Pb3ZrTiRuO9 (Amm2), -1.2% biaxial strain in the (100) plane | HSE06 hybrid DFT | calculated band-gap energy: 0.00 eV
BaZrPd2Sb2 (P-3m1), -3% biaxial strain in the (0001) plane | HSE06 hybrid DFT | D(E) averaged from about 0.2 eV below to about 0.2 eV above E_F: 0.330 states/eV per atom
monoclinic TiTaO₄ (P2/c) | N12 | net magnetic moment μ: 0.17 Bohr magnetons per atom
tetragonal Zr₅Mn₄Ru (P4/mmm) | mBEEF (remark: doubtful: it includes the strain energy of another functional's geometry) | formation enthalpy: -0.05 eV atom⁻¹
orthorhombic FePd₃Pt₅ (Imm2), nonmagnetic calculation | r2SCAN meta-GGA | D(E) averaged from about 0.4 eV below to about 0.4 eV above E_F: 1.657 states/eV per atom | relative energy vs. the run started from ferromagnetic order: 2460 meV per Fe atom
monoclinic C₁₃H₁₁Br₂N₂Sb (Cm), pressure: 2 GPa | PET-MAD-S 1.6 (machine-learned potential) | mean atomic volume: 11.0 A^3/atom; vs experiment: C13H11Br2N2Sb (Cm) at ambient pressure: volume 12.23 Å³/atom (120 K, diffraction)
monoclinic V₃Ni₂ (C2/c) | DFT (PBEsol) | D(E) averaged from about 0.4 eV below to about 0.4 eV above E_F: 1.202 states/eV per atom | maximum zone-centre vibrational frequency of the computational cell: 322.8 cm-1
trigonal Ga₃AlN₄ (P3m1) | r2SCAN meta-GGA | mean atomic volume: 11.2 A^3/atom
hexagonal UHg₂ (P6/mmm) | HSE06 hybrid DFT | mean atomic volume: 23.1 A^3/atom; vs experiment: volume 23.00 Å³/atom (diffraction)
cubic LaAg₅ (F4̄3m) | BEEF-vdW | formation enthalpy: -0.19 eV atom⁻¹
monoclinic BaMgAg₂Au₃ (C2) | MACE-MPA-0 (machine-learned potential) | bulk modulus: 64 GPa
RuAu7 (I4/mmm) | DFT (PBEsol) | crystallographic density D_x: 18.54 g/cm^3 | average nearest-neighbor distance: 2.855 Å | unit-cell edge length a: 5.752 Å | unit cell dimension c: 8.016 Å | mean Ru-site bond distance (CN = 12): 2.862 Å
monoclinic InGaAl₄Se₆ (Cm) | r2SCAN+D3(BJ) | calculated smallest valence-to-conduction band gap at the same k-point: 2.065 eV
hexagonal Ga₂Se₃ (P6₁), +1% (101̄0) biaxial strain | HSE06 hybrid DFT | calculated band-gap energy: 1.91 eV; vs experiment: unstrained Ga2Se3 (phase not stated): band gap 1.9 eV
Co2BiSbO6 (R-3) | WC | D(E) averaged from about 0.2 eV below to about 0.2 eV above E_F: 0.752 states/eV per atom | spin polarisation near the Fermi level: -100 % | largest single-site spin moment (m_max): 2.493 μ_B
monoclinic MgSiS₃ (C2/c) | HSE06 hybrid DFT | calculated smallest valence-to-conduction band gap at the same k-point: 3.131 eV